When cubic ZrAl3 is calculated with MACE-MPA-0 (machine-learned potential), the atomic volume is 17.1 Å³ per atom. Experimentally, ZrAl3 (I4/mmm) has a volume of 17.34 Å³/atom (diffraction).

We ran PBEsol on wurtzite CuCl and found that its atomic volume is 18.4 Å³ per atom. Experimentally, it has a volume of 21.25 Å³/atom (diffraction).

When TiVO4 (space group Cmmm) is calculated with PET-OMat-S (machine-learned potential), the atomic volume is 10.5 Å³ per atom.

When Pb3SiGe4 (space group P3m1, no. 156) is calculated with PBE+D3(BJ), the atomic volume is 29.6 Å³ per atom.

When InAuSb2 (space group P3m1, no. 156) is calculated with PBEsol (remark: doubtful), the atomic volume is 31.0 Å³ per atom.

When YRh3C (space group Pm-3m, no. 221) is calculated with r2SCAN, the atomic volume is 14.4 Å³ per atom.

When ZnSnO2 (space group P4/nmm, no. 129) is calculated with rev-vdW-DF2, the atomic volume is 15.1 Å³ per atom.

We ran PBE on ordered In0.5Al0.5 (space group Cmmm, no. 65) and found that its atomic volume is 22.2 Å³ per atom.

We ran PBE on NaAgS (space group I4/mmm, no. 139) and found that its atomic volume is 28.4 Å³ per atom.

When half-Heusler TiNiSi (+0.8% uniaxial deformation along [111]) is calculated with PET-MAD-S 1.6 (machine-learned potential), the atomic volume is 14.2 Å³ per atom. In experiments on unstrained TiNiSi (Pnma), the volume is 13.19 Å³/atom (diffraction).

When NiSi2 (space group Fm-3m) (at 16 GPa) is calculated with PET-MAD-S 1.6 (machine-learned potential), the atomic volume is 11.9 Å³ per atom. Experimentally, NiSi2 (Fm-3m) at ambient pressure has a volume of 13.17 Å³/atom (diffraction).

We ran PET-OMat-S (machine-learned potential) on Ba2RuTaO6 (space group P4/mmm) (+2% biaxial strain in the (001) plane) and found that its atomic volume is 14.2 Å³ per atom.